Crystal, Space group, Theory, Average volume per atom [A^3/atom], experimental value
AgGaSiTe4, "I-4, no. 82", r2SCAN+rVV10, 30.3, -
V4MoO13, "Pm, no. 6", r2SCAN meta-GGA, 13.0, -
La2Zn5Sn, "Cmcm, no. 63", r2SCAN+rVV10, 21.3, "volume = 21.76 Å³/atom (200 K, diffraction)"
KYGe4, "P-3m1, no. 164", r2SCAN meta-GGA, 24.7, -
PbBrF, P4/nmm, r2SCAN+rVV10, 21.9, volume = 22.10 Å³/atom (diffraction)
PdAl2, "Fm-3m, no. 225", DFT (PBEsol), 17.0, -
LiSrGaN2, "P2/m, no. 10", r2SCAN+rVV10, 12.8, LiSrGaN2 (C2/m): volume = 13.00 Å³/atom (diffraction)
kyawthuite (bismuth antimonate), -, r2SCAN meta-GGA, 13.1, "volume = 12.86 Å³/atom (293 K, diffraction)"
LiSnN, P63mc, optB86b-vdW, 15.1, -
TlVO2F2, "P2_1, no. 4", PBE0, 17.1, -
ScNb3S5, "P3m1, no. 156", r2SCAN meta-GGA, 17.8, -
potassium cuprate(III), "Cmcm, no. 63", r2SCAN meta-GGA, 19.7, volume = 17.39 Å³/atom (diffraction)
CeNiAl, "P-62m, no. 189", r2SCAN meta-GGA, 18.3, -
Ca2SbH, Cmcm, HSE06 hybrid DFT, 24.2, -
YAl2AsSe6, "P1, no. 1", r2SCAN+rVV10, 27.2, -
LaPtGe2, "Cmcm, no. 63", r2SCAN meta-GGA, 21.2, -